First-principles data

When rhombohedral Ir4Bi4Se3S (R3, rhombohedral) is calculated with PBEsol, the longitudinal wave speed c_L in a polycrystal is 4.315 km/s, the S-wave velocity of the polycrystalline material is 2.418 km/s and the Debye temperature from elastic wave velocities is 293.1 K.
We ran PBEsol on orthorhombic Cs2Mn4Se3S (Amm2, orthorhombic) (remark: not the ground state) and found that its longitudinal wave speed c_L in a polycrystal is 4.266 km/s, its S-wave velocity of the polycrystalline material is 2.464 km/s and its Debye temperature from elastic wave velocities is 298.4 K.
We ran PBEsol on monoclinic MgZn5TeSSe4 (Cm, monoclinic) and found that its longitudinal wave speed c_L in a polycrystal is 4.322 km/s, its S-wave velocity of the polycrystalline material is 2.218 km/s and its Debye temperature from elastic wave velocities is 258.9 K.
When W6Al2GaC3 (Cm) is calculated with PBEsol, the longitudinal wave speed c_L in a polycrystal is 5.241 km/s, the S-wave velocity of the polycrystalline material is 2.708 km/s and the Debye temperature from elastic wave velocities is 384.8 K.
We ran PBEsol on ScTi (P-3m1) (2 + 2 superlattice) and found that its longitudinal wave speed c_L in a polycrystal is 5.685 km/s, its S-wave velocity of the polycrystalline material is 3.015 km/s and its Debye temperature from elastic wave velocities is 370.6 K.
When NbMo7C4 (P3m1) is calculated with PBEsol, the longitudinal wave speed c_L in a polycrystal is 7.349 km/s, the S-wave velocity of the polycrystalline material is 4.133 km/s and the Debye temperature from elastic wave velocities is 591.1 K.
We ran PBEsol on monoclinic Ag2Au2Sn (Cm, monoclinic) and found that its longitudinal wave speed c_L in a polycrystal is 3.363 km/s, its S-wave velocity of the polycrystalline material is 1.347 km/s and its Debye temperature from elastic wave velocities is 173.5 K.
We ran PBEsol on orthorhombic GaAl2P2Sb (Imm2, orthorhombic) and found that its longitudinal wave speed c_L in a polycrystal is 5.823 km/s, its S-wave velocity of the polycrystalline material is 3.271 km/s and its Debye temperature from elastic wave velocities is 381.7 K.
We ran PBEsol on Pt2NiGa (P4/mmm) and found that its longitudinal wave speed c_L in a polycrystal is 4.671 km/s, its S-wave velocity of the polycrystalline material is 2.358 km/s and its Debye temperature from elastic wave velocities is 330.2 K.
We ran MACE-MPA-0 (machine-learned potential) on cubic Hf3MnO (Pm-3m, cubic) and found that its longitudinal wave speed c_L in a polycrystal is 4.379 km/s, its S-wave velocity of the polycrystalline material is 2.332 km/s and its Debye temperature from elastic wave velocities is 300.4 K.
When orthorhombic Ba2MgInZn2Ga4 (C222, orthorhombic) is calculated with HSE06, the longitudinal wave speed c_L in a polycrystal is 4.113 km/s, the S-wave velocity of the polycrystalline material is 2.573 km/s and the Debye temperature from elastic wave velocities is 292.1 K.
When cubic Hf3ZrCN3 (Pm-3m, cubic) is calculated with SevenNet-l3i5 (machine-learned potential), the longitudinal wave speed c_L in a polycrystal is 6.120 km/s, the S-wave velocity of the polycrystalline material is 3.383 km/s and the Debye temperature from elastic wave velocities is 489.8 K.
Experimentally, ZrNiSn (F-43m) has a Debye temperature of 398 K (from elastic constants, speeds of sound). We ran PBEsol on hexagonal ZrNiSn (P6_3mc, hexagonal) and found that its longitudinal wave speed c_L in a polycrystal is 5.220 km/s, its S-wave velocity of the polycrystalline material is 2.963 km/s and its Debye temperature from elastic wave velocities is 374.4 K.
As measured, ZnS (F-43m) has a longitudinal speed of sound of 5.31 km/s (sphalerite, mean value for mineral), a transverse speed of sound of 2.56 km/s (sphalerite, mean value for mineral) and a Debye temperature of 315 K (zincblende). When zinc blende ZnS is calculated with PET-MAD-S 1.6 (machine-learned potential), the longitudinal wave speed c_L in a polycrystal is 5.407 km/s, the S-wave velocity of the polycrystalline material is 2.884 km/s and the Debye temperature from elastic wave velocities is 355.9 K.
We ran PBEsol on YAg4Ga (F-43m) and found that its longitudinal wave speed c_L in a polycrystal is 4.144 km/s, its S-wave velocity of the polycrystalline material is 2.085 km/s and its Debye temperature from elastic wave velocities is 261.5 K.
We ran PBEsol on orthorhombic TaV3Sn4 (Amm2, orthorhombic) and found that its longitudinal wave speed c_L in a polycrystal is 4.615 km/s, its S-wave velocity of the polycrystalline material is 2.484 km/s and its Debye temperature from elastic wave velocities is 306.5 K.
We ran PBEsol on Cs2MgPbSeS3 (Cm) and found that its longitudinal wave speed c_L in a polycrystal is 2.842 km/s, its S-wave velocity of the polycrystalline material is 1.580 km/s and its Debye temperature from elastic wave velocities is 168.4 K.
We ran EAM (force field) on cubic AgAl7 (Fm-3m, cubic) and found that its longitudinal wave speed c_L in a polycrystal is 5.782 km/s, its S-wave velocity of the polycrystalline material is 2.684 km/s and its Debye temperature from elastic wave velocities is 352.4 K.
When monoclinic Sc3Hf2ZrP6 (C2/m, monoclinic) is calculated with PBEsol, the longitudinal wave speed c_L in a polycrystal is 6.191 km/s, the S-wave velocity of the polycrystalline material is 3.604 km/s and the Debye temperature from elastic wave velocities is 456.3 K.
When cubic AuAt (F-43m, cubic) is calculated with PBEsol, the longitudinal wave speed c_L in a polycrystal is 2.332 km/s, the S-wave velocity of the polycrystalline material is 0.837 km/s and the Debye temperature from elastic wave velocities is 86.22 K.